DFT results

Formula & Symmetry & Theory & Enthalpy of formation [eV atom⁻¹] & experiment \\
\hline
Ag$_{2}$InAlSe$_{4}$ & #82 & r²SCAN+rVV10 & -0.60 & - \\
Fe$_{4}$CoGe & #123 & DFT (r2SCAN) & -0.02 & - \\
Li$_{5}$NbO$_{5}$ & #12 & DFT (r2SCAN) & -2.46 & - \\
Y2RuGe2 & C2/m & DFT (LDA) & -0.87 & - \\
NbMn$_{2}$Ni$_{9}$ & #123 & DFT (r2SCAN) & -0.19 & - \\
xenotime holmium phosphate & - & r²SCAN+rVV10 & -3.39 & formation enthalpy = -1972 kJ/mol, or -3.406 eV/atom (powder, 298.15 K, oxide-melt solution calorimetry) \\
olivine-type Mg$_{2}$SnS$_{4}$ & - & r²SCAN+rVV10 & -1.18 & - \\
BaSr4O5 & C2/m & DFT (r2SCAN) & -2.92 & - \\